Compound; Symmetry; Case; Theory; Remark; Result; measured
In2Pd2Sc; P-3m1; -; DFT (r2SCAN); -; bulk modulus B0 107 GPa; -
Ga2GeTe; I-42d; -; HSE06+D3; -; calculated band-gap energy 1.27 eV; -
manganese orthoarsenate (Mn3(AsO4)2); I-4; temperature: 300; Boltzmann equation in PET-OMat, on a structure that the potential relaxed and DFT didn't; without scattering by spins; "average lattice thermal conductivity at room temperature from the Boltzmann transport equation with a machine-learned potential 1.57 W/(m K); phonon thermal conductivity in the direction of highest conductivity at room temperature from Boltzmann transport calculations with an ML potential 1.80 W/(m K); phonon thermal conductivity κph in the direction where it is lowest, from the Boltzmann equation with an ML potential at room temperature 1.11 W/(m K); lattice thermal conductivity anisotropy ratio κ_max/κ_min at room temperature (BTE, machine-learned potential) 1.61; average isotopically pure lattice thermal conductivity at room temperature (BTE, machine-learning potential) 1.57 W/(m K); lattice thermal conductivity κa at room temperature (Boltzmann transport, ML potential) 1.80 W/(m K)"; -
β-CoGa; -; -; DFT (r2SCAN); -; ΔEf -0.19 eV per atom; formation enthalpy = -71 kJ/mol (B2)
Mg2GaSbN4; Pmn21; -; DFT (r2SCAN); -; r2SCAN-calculated ε_inf 5.14; -
MgO4Sc2; Imma; -; r2SCAN+rVV10; -; ΔEf -3.58 eV per atom; -
Cd15Sn2Sr2; R-3m; -; DFT (r2SCAN); -; "shear modulus G 24 GPa; Young's modulus 63 GPa"; -
AlInTe2; I4/mcm; -; G0W0 from r2SCAN; -; "onset of fast impact ionization (II) by conduction electrons in one-shot GW 5.34 eV; calculated Eg (G0W0, as used in the ionization rates) 0.63 eV; onset of fast hole impact ionization (II) in one-shot GW 4.1 eV; G0W0 quasiparticle lifetime of electrons 15 eV above the conduction band minimum 0.50 fs"; -
AuGeTe; Pmn2_1; -; r2SCAN+rVV10; -; average volume per atom 25.7 Å³ per atom; -
Fe2HgSc6; Immm; (010)-oriented surface; DFT (r2SCAN); -; E_vac − EF 2.92 eV; -
Mg2N3V; Cmc2_1; -; DFT (r2SCAN); -; "max. k_t² 14.6 %; maximum longitudinal piezoelectric strain coefficient 33.2 pC/N; piezoelectric coefficient e33 along the direction of its maximum 1.72 C/m²; maximum e31,f 2.05 C/m²; highest longitudinal piezoelectric g constant 167.1 mV m/N; (e31,f²/ε)_max 28.1 GPa"; -
AsCuSe2; Pnma; -; HSE06+D3; -; average volume per atom 20.8 Å³ per atom; -
Ga2GeN4Zn; Pmn2_1; -; hybrid DFT (HSE06); -; "calculated smallest direct gap 3.24 eV; calculated band-gap energy (incl. SOC) 3.24 eV; ρ_calc 6.09 g cm⁻³; ΔE vs. competing phases -1 meV atom⁻¹"; Ga2GeN4Zn (alloy, P63mc): band gap = 3.02 eV
Al2MoO6; P4_2/mnm; -; r2SCAN+U; -; bulk modulus B0 235 GPa; -
Hg2S3Zn; Cc; -; r2SCAN+rVV10; -; "ρ_calc 6.70 g cm⁻³; ΔE vs. competing phases 35 meV atom⁻¹; cohesive energy 2.52 eV per atom"; -
CuCd2GaSe4; I-42m; -; DFT (r2SCAN); -; "aa component of the lattice thermal conductivity tensor at room temperature (BTE with r2SCAN force constants) 3.81 W/(m K); r2SCAN lattice thermal conductivity κL in the b direction at room temperature from the phonon Boltzmann equation 3.81 W/(m K); lattice thermal conductivity κL in the c direction at room temperature from the phonon BTE with the r2SCAN functional 3.57 W/(m K); Λ at κ_cum/κL = 0.5 (r2SCAN phonon BTE, 300 K) 110.1 nm; isotope-pure κph at room temperature, averaged over directions (BTE, r2SCAN) 3.76 W/(m K); four-phonon contribution to the total scattering rate of heat-carrying phonons at room temperature (BTE, r2SCAN) 17.7 %"; -